{"compound": "germanium monosulfide (GeS)", "space_group": "Cmc21", "lab value": "GeS (Pnma): electronic permittivity 14.8 (along c)", "method": "r2SCAN+rVV10 with independent particles and HSE06's gap", "ion-clamped dielectric constant within the independent-particle approximation (IPA)": 18.86, "polarization-dependent absorption edge shift [eV]": 0.08, "theoretical maximum solar cell efficiency for a film 30 nm thick [%]": 20.5, "absorption coefficient at 589 nm [per μm]": 40.27}
{"compound": "Ba3Sc2O5Te", "space_group": "P4/mmm", "method": "r2SCAN with independent particles and G0W0's gap, at long wavelengths", "IPA birefringence Δn(0) in the static limit": 0.043, "static refractive index in the independent-particle approximation": 2.12}
{"compound": "Li2ZnMo2N4", "space_group": "R3m", "method": "DFT (PBEsol)", "V/N [Å³/atom]": 9}
{"compound": "CaCl2F8", "space_group": "I422", "method": "DFT (r2SCAN)", "E_form [eV atom⁻¹]": -1.6}
{"compound": "Cu3ZnScTe4", "space_group": "P-43m", "method": "r2SCAN+rVV10", "density [g/cm^3]": 5.97, "atomisation energy per atom [eV atom⁻¹]": 3.58}
{"compound": "Li2YCu2Si2", "space_group": "R-3m", "system": "pair: Cu Li", "method": "a learned potential, in random cells that it relaxed and DFT didn't", "chemical ordering energy predicted by a machine learning interatomic potential [meV atom⁻¹]": 62}
{"compound": "LaTc2P2", "space_group": "I4/mmm", "method": "PBEsol, fully quasi-harmonic", "mean linear thermal expansion coefficient at 300 K (full QHA, PBEsol) [ppm/°C]": 9.3}
{"compound": "Tl3InCl4", "space_group": "Pmm2", "method": "r2SCAN+rVV10", "net magnetic moment μ [μ_B/atom]": 0.0}
{"compound": "CoScO3", "space_group": "R3c", "method": "hybrid DFT (HSE06)", "calculated band gap [eV]": 3.5}
{"compound": "Ca2AlAsO6", "space_group": "P21/c", "method": "DFT (r2SCAN)", "net magnetic moment μ [μ_B/atom]": 0.0}
{"compound": "Li6NiZn2Si3", "space_group": "I-4m2", "method": "r2SCAN, for the best-conducting or the mean polarisation", "lowest plasmon resonance energy (max-conductivity or avg. polarization) [eV]": 1.76}
{"compound": "cubic perovskite rubidium manganese trichloride", "method": "r2SCAN+U+rVV10", "V/N [Å³/atom]": 26}